First-principles data

Li₂BeGeS₄ [#82] was studied in first-order quasi-harmonic phonons in HSE06 (with r²SCAN's k-mesh correction), where its V(300 K) from first-order QHA with HSE06 equals 18.65 A^3/atom and its absolute ratio of negative- to positive-Grüneisen mode contributions to thermal expansion at room temperature (HSE06) equals 3 %.

Within first-order quasi-harmonic phonons in HSE06 (with r²SCAN's k-mesh correction), La₃GaO₆ [#36] is found to have a V(300 K) from first-order QHA with HSE06 of 15.92 A^3/atom and an absolute ratio of negative- to positive-Grüneisen mode contributions to thermal expansion at room temperature (HSE06) of 0.00 %.

Within first-order quasi-harmonic phonons in HSE06 (with r²SCAN's k-mesh correction), willemite (Zn₂SiO₄) is found to have a V(300 K) from first-order QHA with HSE06 of 12.61 A^3/atom and an absolute ratio of negative- to positive-Grüneisen mode contributions to thermal expansion at room temperature (HSE06) of 59 %. When it is measured, the volume is 12.52 Å³/atom (diffraction).

chalcopyrite MgSiAs₂ was studied in first-order quasi-harmonic phonons in HSE06 (with r²SCAN's k-mesh correction), where its V(300 K) from first-order QHA with HSE06 equals 23.55 A^3/atom, its absolute ratio of negative- to positive-Grüneisen mode contributions to thermal expansion at room temperature (HSE06) equals 28 %, its coefficient of thermal expansion αa at room temperature calculated with the HSE06 hybrid functional equals 8.8 ×10⁻⁶ K⁻¹, its HSE06 linear thermal expansivity parallel to b at room temperature equals 8.8 ×10⁻⁶ K⁻¹, its c-axis CTE (HSE06, 300 K) equals -4.2 ×10⁻⁶ K⁻¹ and its HSE06 minimum directional coefficient of thermal expansion α_min at room temperature equals -4.2 ×10⁻⁶ K⁻¹.

Pt2TiO6 [P42/mnm] was studied in first-order quasi-harmonic phonons in HSE06 (with r²SCAN's k-mesh correction), where its V(300 K) from first-order QHA with HSE06 equals 10.67 A^3/atom and its absolute ratio of negative- to positive-Grüneisen mode contributions to thermal expansion at room temperature (HSE06) equals 10 %.

Within hybrid HSE06, at 300 K with vibrations, PtGeO4 [P2/m] is found to have a V(300 K) from first-order QHA with HSE06 of 10.08 A^3/atom.

TiO₂-II [#60] was studied in first-order quasi-harmonic phonons in HSE06 (with r²SCAN's k-mesh correction), where its V(300 K) from first-order QHA with HSE06 equals 10.21 A^3/atom, its coefficient of thermal expansion αa at room temperature calculated with the HSE06 hybrid functional equals 6.2 ×10⁻⁶ K⁻¹, its HSE06 linear thermal expansivity parallel to b at room temperature equals 5.0 ×10⁻⁶ K⁻¹, its c-axis CTE (HSE06, 300 K) equals 8.8 ×10⁻⁶ K⁻¹, its absolute ratio of negative- to positive-Grüneisen mode contributions to thermal expansion at room temperature (HSE06) equals 1 % and its maximum linear thermal expansion coefficient over all directions at room temperature (HSE06) equals 8.8 ×10⁻⁶ K⁻¹. Measurements on TiO2 (P42/mnm) find a volume of 10.39 Å³/atom (300 K, diffraction). Measurements on TiO2 (phase not stated) find a linear thermal expansion coefficient of 9 10⁻⁶/K (along c). Measurements on TiO2 (rutile, P42/mnm) find a linear thermal expansion coefficient of 7.1 10⁻⁶/K (in the basal plane, 293 K).

Within first-order quasi-harmonic phonons in HSE06 (with r²SCAN's k-mesh correction), RhBO₃ [#167] is found to have a V(300 K) from first-order QHA with HSE06 of 8.99 A^3/atom and an absolute ratio of negative- to positive-Grüneisen mode contributions to thermal expansion at room temperature (HSE06) of 4 %.

Within first-order quasi-harmonic phonons in HSE06 (with r²SCAN's k-mesh correction), chalcopyrite BeGeN₂ is found to have a V(300 K) from first-order QHA with HSE06 of 9.23 A^3/atom and an absolute ratio of negative- to positive-Grüneisen mode contributions to thermal expansion at room temperature (HSE06) of 1 %.